First-principles data

1. tetragonal TiVC (#122): r2SCAN formation energy -0.63 eV/atom
2. MgBe3(CO3)4 (C2), (10-2) surface: r2SCAN+rVV10 (remark: a learned potential puts a cut that couldn't be used 0.06 J/m² lower) IE (semilocal DFT) 8.95 eV, χ (semilocal DFT) 2.33 eV
3. tetragonal ordered In$_{0.5}$Ga$_{0.5}$N (#115): r2SCAN ρ$_{calc}$ 6.59 g/cm³, cohesive energy E$_c$ 4.00 eV/atom
4. cubic CaGd$_2$O$_4$ (#227): r2SCAN V/N 16.5 Å3/atom
5. trigonal Sc$_{10}$C$_5$Sb$_4$HF (#164): r2SCAN compression modulus 107 GPa
6. YCu7O12 (Im-3): r2SCAN formation energy -1.04 eV/atom
7. Sr2Ta2O7 (Cmcm): r2SCAN ρ$_{calc}$ 6.99 g/cm³, decomposition energy (negative if stable) -11 meV per atom, cohesive energy E$_c$ 6.91 eV/atom
8. triclinic UO$_2$(SO$_4$) (#2): r2SCAN+rVV10 compression modulus 29 GPa
9. rhombohedral NdCuO$_3$ (#167): r2SCAN+U shear modulus G 89 GPa, modulus of elasticity 229 GPa
10. hexagonal W$_2$B$_3$ (#194), isolated Cu impurity: r2SCAN dissolution energy of copper 1.59 eV, solution enthalpy ΔH$_{sol}$ of Cu at the solid solubility limit 1.59 eV, volume change per Cu solute atom -2.0 Å^3, change in heat of solution ΔH$_{sol}$ on going from the elemental reference to saturation 0.00 eV
11. orthorhombic Cs$_3$Li$_2$CuTe$_3$ (#67): HSE06 calculated E$_{gap}$ 2.78 eV
12. monoclinic Ra$_2$P$_2$S$_6$ (#12), spin-restricted: r2SCAN+rVV10 ρ$_{calc}$ 4.69 g/cm³, cohesive energy E$_c$ 4.24 eV/atom
13. Cu24Al7Sb (Pm-3m): LDA magnetic moment per atom 0.00 μB/atom
14. Sr2Bi3O6 (Imm2): HSE06 calculated E$_{gap}$ 1.84 eV
15. Ta3Ga2N (P4132), (211) surface: r2SCAN WF 3.83 eV
16. hexagonal Fe$_2$Te (#193): r2SCAN magnetic moment per atom 0.00 μB/atom
17. Ba4Nd2Cu5TaO14 (P4/mbm): r2SCAN, Reuss's bound at 300 K bulk modulus in the Reuss approximation at T = 300 K from the r2SCAN meta-GGA 98.4 GPa
18. Hf2Zr4SiBr12 (P-1), (011) surface: r2SCAN+rVV10 surface energy σ 0.26 J m-2
19. Mg8Rh5 (Fd-3m), (311) surface: r2SCAN surface energy σ 1.31 J m-2
20. AlTiN2 (P4/mmm), neutral N vacancy: r2SCAN total magnetic moment difference (cell with one vacancy minus perfect cell) 0.00 μB
21. orthorhombic Li$_2$BiSbS$_4$ (100) surface (#31): r2SCAN+D4 surface energy σ 0.45 J m-2
22. CsScF4 (P-62m): r2SCAN formation energy -3.88 eV/atom
23. trigonal Ta$_2$Zn$_2$N (01-12) surface (#164): r2SCAN WF 4.06 eV
24. orthorhombic Pd$_2$PtB (#62), slab: large: r2SCAN (remark: −1.38 eV on another face) energy of sulfur adsorption with the regularized-restored SCAN (r²SCAN) functional -0.88 eV
25. BaB2O4 (R-3c): r2SCAN self-trapping energy for holes 0.81 eV, self-trapped hole level depth 2.15 eV
26. rhombohedral Rb$_2$Ir$_3$O$_8$ (#166): r2SCAN V/N 16.2 Å3/atom
27. fergusonite LaNbO$_4$: PBEsol compression modulus 127 GPa [measured: bulk modulus = 111 GPa (high-pressure study to 3.3 GPa)]
28. triclinic Ag$_5$Fe$_4$Ga$_3$Se$_{12}$ (#1): r2SCAN maximum local moment m$_{max}$ 3.55 μB, saturation magnetization 0.00 T, lowest energy among non-FM spin configurations, referenced to FM -172 meV per magnetic atom
29. Pr2Ge2O7 (Fd-3m): r2SCAN (remark: 4f moments left out) magnetic moment per atom 0.00 μB/atom
30. vaterite LuBO$_3$ (#15): r2SCAN magnetic moment per atom 0.00 μB/atom
31. monoclinic Nb$_{31}$WGe$_{15}$B (#8): r2SCAN ρ$_{calc}$ 8.54 g/cm³, decomposition energy (negative if stable) 34 meV per atom, cohesive energy E$_c$ 6.15 eV/atom, DOS at E$_F$ 0.37 per eV per atom
32. orthorhombic BeTiN$_2$ (#62): r2SCAN compression modulus 201 GPa